First-principles data

Task: estimate the PET-MAD-S 1.6 (machine-learned potential) result for CuLaPCl [R3m] (remark: without LO-TO splitting).
Answer: highest Γ-point phonon frequency 409 cm⁻¹

Q: What does DFT (PBEsol) give for Ag2CoAl [Fm-3m] (remark: doubtful)?
A: The density of states N(E) averaged over approximately EF ± 0.2 eV is 1.176 states/eV per atom, the average Fermi velocity is 2.646 10⁵ m/s and the near-EF spin polarization is -69.06 %.

Task: estimate the DFT (r2SCAN) result for Ti3V2Ge3 [P63/mcm] (-0.8% uniaxial strain along [0001]).
Answer: calculated band gap 0.00 eV

Task: estimate the PBE+U result for yttrium nickel oxide (Y4Ni3O10) [I4/mmm].
Answer: maximum atom-resolved spin moment 1.490 μB

Q: What does HSE06@PBE give for Zn2STe [P-4m2] (-3% biaxial strain in the (001) plane, other dimensions held)?
A: The calculated minimum direct band gap is 1.794 eV.

Q: What does AM05 give for vanadium oxide (V2O5) [Cmmm]?
A: The density of states N(E) averaged over approximately EF ± 0.2 eV is 0.183 states/eV per atom.

Q: What does GFN1-xTB (tight binding) give for AlB3N3P [Pmm2] (remark: without LO-TO splitting)?
A: The highest Γ-point phonon frequency is 1195 cm⁻¹.

Q: What does vdW-DF give for orthorhombic perovskite PbBaO3 (starting from the Imma phase)?
A: The enthalpy of formation is -1.89 eV/atom.

Task: estimate the RPBE result for YSc2AlN4 [P2/m].
Answer: calculated band gap 0.32 eV

Q: What does DFT (r2SCAN) give for intermetallic CoPd [P-6m2] (+2.4% uniaxial deformation along [11-20])?
A: The density of states N(E) averaged over approximately EF ± 0.2 eV is 0.872 states/eV per atom, the average Fermi velocity is 3.737 10⁵ m/s, the near-EF spin polarization is -71.53 % and the maximum atom-resolved spin moment is 2.141 μB.
When unstrained CoPd (phase not stated) is measured, the ordered moment is 1.97 μB (for Co, neutron diffraction).

Q: What does PBE+U give for titanium vanadium oxide (TiVO4) [Cmmm] ((100)-plane biaxial strain: +1.6%, cell clamped out of plane)?
A: The total magnetic moment per atom is 0.17 μ_B/atom.

Task: estimate the DFT (PBEsol) result for Zr3HfC3N [R3m] (+2.4% biaxial strain parallel to (0001)).
Answer: mean atomic volume 12.8 Å^3/atom

Task: estimate the revTPSS result for niobium tungsten tantalum silicide (NbWTaSi6) [Fmm2] (remark: doubtful: it includes the strain energy of another functional's geometry).
Answer: enthalpy of formation -0.56 eV/atom

Q: What does vdW-DF2 give for hafnium titanium vanadium oxide (HfTi2VO8) [P-4m2]?
A: The density of states N(E) averaged over approximately EF ± 0.4 eV is 0.249 states/eV per atom, the near-EF spin polarization is 89.94 % and the maximum atom-resolved spin moment is 0.917 μB.

Q: What does DFT (PBE) give for indium gallium aluminum nitride (In2Ga2AlN5) [C2221] (+1% uniaxial deformation along [010])?
A: The longest N bond length in the first coordination shell is 2.164 Å and the average lateral strain is -0.377 %.

Task: estimate the PET-MAD-S 1.6 (machine-learned potential) result for Zn2SeTe [P3m1].
Answer: mean atomic volume 25.6 Å^3/atom

Task: estimate the DFT (PBEsol) result for cadmium sodium oxide (CdNaO2) [P4/mmm].
Answer: Debye temperature from elastic constants 395.7 K

Task: estimate the DFT (r2SCAN) result for AgLaOS [P3m1] (-1.6% biaxial strain parallel to (0001)).
Answer: calculated band gap 0.18 eV

Task: estimate the DFT (r2SCAN) result for Ga4N3P [Pmm2].
Answer: calculated band gap 0.31 eV

Task: estimate the DFT (r2SCAN) result for platinum lead silicide (PtPbSi) [F-43m].
Answer: density of states N(E) averaged over approximately EF ± 0.2 eV 0.375 states/eV per atom and average Fermi velocity 8.654 10⁵ m/s

Task: estimate the DFT (PBE) result for ZnCdSSe [Cm] (+3% biaxial strain parallel to (010)).
Answer: calculated band gap 0.66 eV
In the lab, Cd0.5Zn0.5S0.5Se0.5 (wurtzite, P63mc) shows a band gap of 2.43 eV (film, 300 K, optical transmission).

Q: What does MACE-MPA-0 (machine-learned potential) give for titanium bismuth iron oxide (TiBiFe2O6) [R3] (+2% biaxial strain parallel to (0001))?
A: The mean atomic volume is 12.4 Å^3/atom.

Q: What does DFT (r2SCAN) give for SnSi2CGe2 [P3m1] (at a pressure of 5 GPa)?
A: The density of states N(E) averaged over approximately EF ± 0.4 eV is 0.104 states/eV per atom.

Task: estimate the DFT (PBEsol) result for intermetallic TiTaAl2 [Pmmm] (at a pressure of 6 GPa).
Answer: mean atomic volume 15.4 Å^3/atom